hybrid DFT (HSE06) predicts that Ru substituting for Cu in Cu2HgSnTe4 (space group I-42m) (1 in 8) (remark: doubtful: it includes the strain energy of another functional's geometry) has a substitution energy of 2.25 eV.
hybrid DFT (HSE06) predicts that copper substituting for platinum (CuPt) (next to 6 S) in a sheet of Pt$_3$SeS$_5$ (1/9 substitution) has a theoretical widest gap in the density of states around E$_F$ of 0.963 eV, a theoretical energy separation between the highest filled and lowest empty states of 0.786 eV, a net μ$_{spin}$ per cell of 1 μ_B and a maximum site-projected spin moment of 0.235 μ_B.
DFT-PBEsol gives Ca$_8$Mg$_2$In (space group #44) a min. optical phonon freq. at Γ (imag. as negative) of 11.55 cm^-1.
DFT-PBEsol predicts that manganese substituting for tin (MnSn) (next to 2 Ge and 2 Sn) in Sn$_2$Ge$_3$ (space group #5) (1/12 substitution) has a density of states within about 0.4 eV of the Fermi energy of 0.184 states/eV per atom, a spin polarization near the Fermi level of 21.68 %, a net μ$_{spin}$ per cell of 3.26 μ_B and a maximum site-projected spin moment of 3.458 μ_B.
DFT (LDA) predicts that Cs2TeCl4I2 (space group I4/mmm) (remark: doubtful: it includes the strain energy of another functional's geometry) has a formation energy of -1.36 eV/atom.
DFT (LDA) predicts that a (11$\bar{2}$0)-oriented film of KIrF$_6$ (roughly 8 angstroms thick, using the ordered phase's crystallographic axes) has a work function φ of 7.37 eV.
MACE-MPA-0 (machine-learned potential) predicts that B1 HfN has a VRH shear modulus G of 128.6 GPa, a Young's modulus (Voigt–Reuss–Hill average) of 335.0 GPa, a single-crystal elastic constant C11 of 505.7 GPa, a single-crystal elastic constant C12 of 172.2 GPa, a single-crystal elastic constant C44 of 107.9 GPa and a VRH Poisson's ratio of 0.303. Measurements on it find a shear modulus of 174 GPa (rock salt), a Young's modulus of 464 GPa (NaCl type), a C11 of 679 GPa (295 K, neutron scattering), a C12 of 119 GPa (rock salt), a C44 of 150 GPa (rock salt) and a Poisson's ratio of 0.25 (cubic).
SOGGA gives Sn$_2$ZnO$_3$ (space group #59) a mean high-frequency relative permittivity of 6.955 and a direction-averaged n(0) of 2.637.
rMS-RPBEl predicts that SrMgAu$_2$Zn$_2$(11$\bar{2}$0) surface (space group #164) (6.7 Å thick layer) has a theoretical electronic band gap of 0.00 eV.
DFT (r2SCAN) predicts that the (110) surface of TiVCrMn (space group P4mm) (6.1 Å film) (remark: doubtful: the cells may be in different spin or electronic states, so their differences needn't come from the stated change) has a surface energy σ of 2.00 J m⁻².
DFT (LDA) predicts that BaGeAs$_2$ (space group #122) (remark: doubtful: it includes the strain energy of another functional's geometry) has a formation energy of -0.57 eV/atom.
DFT (r2SCAN) gives Sc$_2$Ge (space group #129) a density of states within about 0.4 eV of the Fermi energy of 0.693 states/eV per atom.
DFT (r2SCAN) predicts that a neutral Rh vacancy in Mo2RhNi (space group Pmmm) (32-atom cell) has an average outward relaxation of the first-neighbor shell around the defect of -0.043 angstrom and a largest host-atom relaxation distance of 0.081 angstrom.
hybrid DFT (HSE06) gives a neutral ruthenium-on-platinum antisite defect (RuPt) in Ru$_2$PtAg (space group #8) (36 atoms per supercell, pure elements as reference) (remark: doubtful: it includes the strain energy of another functional's geometry) an E$_f$ of 0.80 eV.
PET-OMAD-S (machine-learned potential) predicts that a neutral missing titanium atom (VTi) in Ti$_4$RhBi$_2$ (space group #15) (28 atoms per supercell, pure elements as reference) has an E$_f$ of 1.62 eV.
vdW-DF-cx predicts that TiNbSi (space group #46) (remark: doubtful: it includes the strain energy of another functional's geometry) has a ΔE$_{mix}$ vs. I4/mcm Ti$_2$Si and I4/mcm Nb$_2$Si of -24.42 meV per atom.
hybrid DFT (HSE06) predicts that CsAlCl$_4$(100) surface (space group #62) (17.5 Å thick layer) has an electron affinity of 1.36 eV.
DFT-PBEsol gives hafnium substituting for zirconium (HfZr) in ZrNiAl (space group #189) (1/9 substitution) a substitution energy of 0.02 eV.
LC-ωPBE predicts that Sr$_4$Pb$_4$S$_4$TeSe$_3$ (space group #160) (remark: doubtful: it includes the strain energy of another functional's geometry) has a ΔE$_{mix}$ vs. R3m SrPbSSe and R3m SrPbSTe of 9.959 meV per atom.
DFT-PBEsol gives neutral interstitial copper (Cu$_\text{i}$) in CuSnAsS$_4$ (space group #74) (28-atom supercell) a theoretical energy separation between the highest filled and lowest empty states of 0.000 eV.
PET-OMat-S (machine-learned potential) predicts that Fe$_6$Co$_6$NiPd (space group #38) has a transverse wave speed c$_T$ in a polycrystalline solid of 2.539 km s⁻¹ and a θ$_D$ from elastic constants of 374.2 K.
MACE-MPA-0+D3(BJ) (machine-learned potential) predicts that ZnAl4As4Se (space group R3m) has a formation energy of -0.47 eV/atom.
DFT (r2SCAN) gives a neutral Al vacancy (12-fold site) in CoAl6Si2 (space group P31m) (27-atom cell) an average outward relaxation of the first-neighbor shell around the defect of -0.077 angstrom and a largest host-atom relaxation distance of 0.192 angstrom.
PBEsol+DMFT gives RuCoNiAl(100) surface (space group #119) (5.4 Å thick layer) a highest long-lived on-site d-electron moment in the paramagnetic (PM) phase of 0.995 μ_B, a largest instantaneous d-electron local moment of 1.648 μ_B and a quasiparticle mass enhancement factor m*/m$_b$ of 2.000.